compound & space group & case & expt. & functional & remark & result \\
\hline
Al$_{3}$AgAs$_{2}$Te$_{2}$ & P$\bar{4}$m2 & - & - & PBEsol & without LO-TO splitting & ω$_{max}$(Γ) 368 cm^-1 \\
GaAsO3 & R3m & - & - & SevenNet-0+D3(BJ) (machine-learned potential) & - & formation enthalpy -1.5 eV per atom \\
BaPdCdGa & R3m & - & - & optB86b-vdW & - & average DOS within approximately ±0.2 eV of the Fermi level 0.638 states/eV per atom; average band velocity magnitude at E$_{F}$ 4.607 10⁵ m/s \\
OsYNaH$_{6}$ & F$\bar{4}$3m & external pressure of 8 GPa & - & PBEsol & - & lowest optical phonon frequency at Γ (imaginary shown as negative) 186.2 cm^-1; ⟨ε$_{∞}$⟩ 5.626; directionally averaged long-wavelength refractive index 2.372; birefringence Δn (n$_{e}$ − n$_{o}$) 0.000 \\
Mg6AuAg & I4/mmm & - & - & PET-OMat-S (machine-learned potential) & - & V/N 20 Å³ per atom \\
calcite CaCO3 & R-3c & at 8 GPa & CaCO3 (R-3c) at ambient pressure: volume = 12.22 Å³/atom (diffraction) & HSE06 & - & V/N 11 Å³ per atom \\
V2WMoSi4 & Pmm2 & - & - & HISS & doubtful: it relaxed to a cell whose proportions differ from the given one's by over 8% & average DOS within approximately ±0.2 eV of the Fermi level 0.335 states/eV per atom \\
Al$_{4}$CdSr & Cmmm & - & - & HISS & - & V/N 22 Å³ per atom \\
IrPdCuAl & F-43m & +1% uniaxial strain along [110] & - & HSE06 & - & average DOS within approximately ±0.2 eV of the Fermi level 0.270 states/eV per atom; average band velocity magnitude at E$_{F}$ 7.402 10⁵ m/s; energy difference ΔE with respect to the unstrained lattice 0.997 meV per atom; σ$_{uniaxial}$ (tensile > 0) 2.298 GPa \\
AgZnZr & I4mm & - & - & AM05 & - & average DOS within approximately ±0.2 eV of the Fermi level 0.921 states/eV per atom; average band velocity magnitude at E$_{F}$ 4.218 10⁵ m/s \\
Ag$_{2}$SrSi$_{2}$ & I4/mmm & - & - & PBEsol & - & average DOS within approximately ±0.2 eV of the Fermi level 0.296 states/eV per atom; Drude plasma energy ħω_p averaged over directions 5.354 eV; ω$_{p}$ (basal plane) 5.045 eV; ħω_p,c 5.925 eV; directionally averaged resistivity–mean free path product 15.15 10⁻¹⁶ Ω m²; ρλ figure of merit for basal-plane transport 16.89 10⁻¹⁶ Ω m² \\
MgScTi2N & P4/mmm & - & - & HSE06 & - & average DOS within approximately ±0.2 eV of the Fermi level 0.452 states/eV per atom \\
TiZnN$_{2}$ & I$\bar{4}$2d & - & - & HSE06 & - & computed band gap 2.7 eV \\
MgTiO3 & C2/m & on the lattice of MgSiO3 & - & PBEsol+DMFT & - & long-time d-shell moment in the paramagnet (maximum over sites) 0.025 μ_B; largest instantaneous d-shell magnetic moment 1.228 μ_B \\
Zn$_{2}$Cd$_{3}$STe$_{4}$ & Cm & -2.4% isotropic strain within the (010) plane & - & r2SCAN & - & computed band gap 1.3 eV \\
Ag2B & P63/mmc & - & - & HSE06 & - & incompressibility 105 GPa \\